## SrInAlO4 in R3m
MACE-MPA-0 (machine-learned potential) results
ΔHf: -2.40 eV atom⁻¹

## A15 Ta3Au, (110) biaxial strain, ε = +3%
EAM (force field) results
volume per atom: 19.3 A^3/atom
experiment: unstrained Ta3Au (Pm-3n): volume 17.78 Å³/atom (diffraction)

## MgMn6Sn6 in P6/mmm, magnetic ordering: ferromagnetic
PBE results
volume per atom: 17.7 A^3/atom

## CuInSnO4 in Pmc21, under an applied pressure of 7.5 GPa
r²SCAN results
volume per atom: 11.4 A^3/atom

## CoNiGeSi in P21, (001) biaxial strain, ε = +2%
PET-MAD-S 1.6 (machine-learned potential) results
volume per atom: 11.7 A^3/atom

## InGaScAs3 in P3m1
SevenNet-0 (machine-learned potential) results
ΔHf: -0.50 eV atom⁻¹

## InAuN2 in R-3m
PET-MAD-S 1.6 (machine-learned potential) results
wavenumber of the lowest-lying optical phonon at the Brillouin zone centre (negative if imaginary): -309.9 cm⁻¹

## Hf3SSe5 in R3, +1% (0001) biaxial strain, out-of-plane dimension fixed
rev-vdW-DF2 results
hole eff. mass (directional harmonic avg.): 0.520 m_0
elastic strain energy: 2.033 meV per atom
mean in-plane normal stress in the tension-positive convention: 1.394 GPa

## InCuSc2O4 in P-6m2
PBE results
wavenumber of the lowest-lying optical phonon at the Brillouin zone centre (negative if imaginary): 40.44 cm⁻¹

## GeTi2O6 in C2
SevenNet-0 (machine-learned potential) results
Hill shear modulus: 16.52 GPa
isotropic Young's modulus in the Voigt–Reuss–Hill (VRH) scheme: 37.48 GPa
Poisson's ratio (Voigt–Reuss–Hill average): 0.135
aggregate compressional wave velocity VP: 3.841 km/s
vt (polycrystal): 2.496 km/s
Debye temperature (elastic): 308.7 K

## Fe14CoNi in Cmmm
PBE results
DOS within ~0.4 eV of EF: 0.855 states/eV per atom
spin polarisation in the vicinity of the Fermi level: -7.57 %
maximum atom-resolved spin moment: 2.538 μB

## BaSr2O3 in P-3m1, uniaxially strained by -2% along [0001]
PBEsol results
remark: without LO-TO splitting
highest-frequency Γ mode without LO–TO splitting: 423 cm⁻¹

## Re2SeMoO12 in P4mm
PBEsol results
ΔHf: -1.39 eV atom⁻¹

## La2Au4AgPb in R-3m, (10-10) biaxial strain, ε = -3%
PW91 results
DOS within ~0.2 eV of EF: 0.475 states/eV per atom

## Sn2SSe2Te in P3m1, under an applied pressure of 2 GPa
PBE+D3(BJ) results
unit-cell edge length a: 3.772 Å
lattice parameter c: 11.98 Å
theoretical density: 6.244 g/cm3
average nearest-neighbour interatomic distance: 2.763 Å
shortest bond length from S to its first coordination sphere: 2.625 Å
maximum distance from S to its first-shell neighbors: 2.625 Å

## CoNi3Si4 in Pm
LDA results
theoretical VBM–CBM gap: 0.00 eV

## PtNiSi4 in R-3m
PET-OMat-S (machine-learned potential) results
remark: without LO-TO splitting
highest-frequency Γ mode without LO–TO splitting: 361 cm⁻¹

## W2MoO9 in Cmmm, (010) biaxial strain, ε = +2%
PBE results
maximum distance from W to its first-shell neighbors: 1.953 Å
out-of-plane strain normal to (010): -0.628 %

## Ba2ScNbO6 in P4/mmm, uniaxially strained by +1% along [110]
PET-OMat-S (machine-learned potential) results
volume per atom: 14.6 A^3/atom

## rocksalt SrSe, uniaxially strained by -2.4% along [001]
GLLB-SC results
hole eff. mass (directional harmonic avg.): 0.532 m_0

## Na4Cl3Br in I4/mmm, +0.75% biaxial strain in the (100) plane
HSE06@PBE results
theoretical direct gap Eg,dir: 5.868 eV

## WSe3 in P4/ncc, -1.5% biaxial strain in the (001) plane
optB88-vdW results
volume per atom: 29.3 A^3/atom

## KYHf2O6 in Fm-3m, on the lattice of KLaHf2O6
r²SCAN results
electron effective mass: 0.57 m_0

## Ga4PAs3 in Cm
PBEsol results
hole eff. mass (directional harmonic avg.): 0.127 m_0